DFT results

Crystal & Space group & System & Theory & Remark & Result & expt. \\
\hline
NbRuCo2 & P4/mmm & +3% shear strain between [001] and [110] & HSE06 & - & density of electronic states g(E) within roughly 0.2 eV on either side of the Fermi level 0.545 states/eV per atom; mean magnitude of the group velocity on the Fermi surface 5.095 10⁵ m/s; strain energy 6.387 meV per atom; shear stress τ 5.562 GPa & - \\
intermetallic SrPt$_3$Ga$_2$ & P6/mmm & - & HSE06 & - & atomic volume 18.4 Å³/atom & - \\
Hf$_2$SSe$_2$Te & P3m1 & - & SCAN+rVV10 & - & E$_f$ -1.39 eV atom⁻¹ & - \\
gold indium antimonide Au$_2$In$_2$Sb & P$\bar{3}$m1 & under uniaxial strain of -4.5% in the [11$\bar{2}$0] direction & LDA & - & density of electronic states g(E) within roughly 0.2 eV on either side of the Fermi level 0.378 states/eV per atom; strain energy 1.824 meV per atom; uniaxial stress (tension positive) -0.739 GPa & - \\
Cu$_4$PSi & R$\bar{3}$m & - & PBEsol & - & elastic stiffness c33 209.7 GPa; elastic stiffness c44 42.52 GPa; ħω_p (directional average) 7.715 eV; intraband plasma frequency ω$_p$ (E ∥ ab) 7.856 eV; unscreened plasma frequency along c 7.427 eV; orientation-averaged ρλ product 7.657 10⁻¹⁶ Ω m² & - \\
AsGaInSb & Pmm2 & - & MACE-MPA-0+D3(BJ) (machine-learned potential) & without LO-TO splitting & highest phonon wavenumber at q = 0 (without LO–TO splitting) 234 1/cm & - \\
barium tin nitride BaSnN$_2$ & I$\bar{4}$2d & - & PBEsol+D3(BJ) & - & orientationally averaged effective hole mass (harmonic average) 1.148 m₀ & - \\
AsTe$_2$Y$_3$ & P$\bar{3}$m1 & (0001) in-plane biaxial strain of +0.75% & PBEsol & - & computed E$_g$ 0.00 eV & - \\
lutetium platinum phosphide LuPtP & P$\bar{6}$m2 & - & r2SCAN & - & atomic volume 18.2 Å³/atom & - \\
barium aluminum carbide BaAl$_2$C$_2$ & P$\bar{3}$m1 & - & r2SCAN & - & E$_f$ -0.13 eV atom⁻¹ & - \\
intermetallic YHfAu$_4$ & P4/mmm & - & PET-OMAD-S (machine-learned potential) & without LO-TO splitting & highest phonon wavenumber at q = 0 (without LO–TO splitting) 176 1/cm & - \\
RbTaSI4 & C2 & - & r2SCAN+D3(BJ) & doubtful & electron band mass 1.11 m₀ & - \\
As$_2$Ga$_2$InN & Imm2 & - & PET-MAD-S 1.6 (machine-learned potential) & - & atomic volume 20.1 Å³/atom & - \\
silver gallium sulfide AgGaS$_2$ & C2/m & - & WC & - & computed E$_g$ 0.81 eV & AgGaS2 (phase not stated): band gap = 2.7 eV (direct) \\
intermetallic WTi$_3$ & Cmmm & - & LDA & - & atomic volume 15.8 Å³/atom & - \\
FeOsRhGe & F-43m & - & r2SCAN & - & E$_f$ -0.14 eV atom⁻¹ & - \\
scandium molybdenum carbide ScMoC$_2$ & P6$_3$/mmc & - & PET-MAD-S 1.6 (machine-learned potential) & - & lowest zone-center optical phonon frequency (negative if imaginary) 128.6 1/cm & - \\
gallium niobium oxide GaNbO$_4$ & I$\bar{4}$ & in the GaVO$_4$ lattice & HSE06+BSE & - & exciton binding energy (lowest direct state) 2.249 eV; energy of the lowest optically active exciton 4.642 eV; RI at 589 nm (incl. excitons) 1.748 & - \\
D022 NbNi$_3$ & - & +1% [110] uniaxial strain, lateral dimensions fixed & LDA & - & computed E$_g$ 0.00 eV & - \\
strontium tantalum oxide SrTa$_2$O$_6$ & C2/m & - & r2SCAN & - & computed E$_g$ 4.70 eV & SrTa2O6 (Pnma): band gap = 4.4 eV (powder, diffuse-reflection absorption spectroscopy) \\
gold cadmium indium sulfide AuCd$_2$InS$_4$ & I$\bar{4}$2m & - & r2SCAN & - & E$_f$ -0.62 eV atom⁻¹ & - \\
Br$_2$Cl$_2$Rb$_2$Zn & I4/mmm & - & HSE06 & doubtful & orientationally averaged effective hole mass (harmonic average) 1.999 m₀ & - \\
intermetallic Mg$_3$Cu$_2$ & P$\bar{3}$m1 & - & HSEsol+SOC & - & density of electronic states g(E) within roughly 0.2 eV on either side of the Fermi level 0.418 states/eV per atom & - \\
copper scandium selenide CuScSe$_2$ & P4/mmm & - & MS1 & - & atomic volume 19.4 Å³/atom & - \\
intermetallic VCu & P2$_1$/m & - & PET-MAD-S 1.6 (machine-learned potential) & doubtful: it relaxed to a cell whose proportions differ from the given one's by over 8% & atomic volume 12.3 Å³/atom & - \\
Nb3Mo4 & R3m & - & TM & doubtful: it includes the strain energy of another functional's geometry & E$_f$ -0.10 eV atom⁻¹ & - \\
ordered GaTe$_{0.5}$S$_{0.5}$ & P6$_3$mc & - & r2SCAN+D3(BJ) & without LO-TO splitting & highest phonon wavenumber at q = 0 (without LO–TO splitting) 314 1/cm & - \\
intermetallic TaFeCoPb & F$\bar{4}$3m & - & PET-OMat-S (machine-learned potential) & - & lowest zone-center optical phonon frequency (negative if imaginary) 114.4 1/cm & - \\
intermetallic RuPt & P$\bar{3}$m1 & - & PBEsol & - & density of electronic states g(E) within roughly 0.2 eV on either side of the Fermi level 1.279 states/eV per atom; mean magnitude of the group velocity on the Fermi surface 3.952 10⁵ m/s; ħω_p (directional average) 7.137 eV; intraband plasma frequency ω$_p$ (E ∥ ab) 7.706 eV; unscreened plasma frequency along c 5.835 eV; orientation-averaged ρλ product 4.997 10⁻¹⁶ Ω m² & - \\
intermetallic CaAgBi & F$\bar{4}$3m & - & PBEsol & - & B$_0$ 51 GPa & - \\
wurtzite AsIn & P6$_3$mc & - & vdW-DF2 & without LO-TO splitting & highest phonon wavenumber at q = 0 (without LO–TO splitting) 184 1/cm & AsIn (P63mc): highest zone-centre phonon = 217.2 cm⁻¹ (nanostructure, 78 K, Raman scattering) \\
AlAsGaSb & Pmm2 & at p = 4.5 GPa & PBEsol & - & computed E$_g$ 0.21 eV & - \\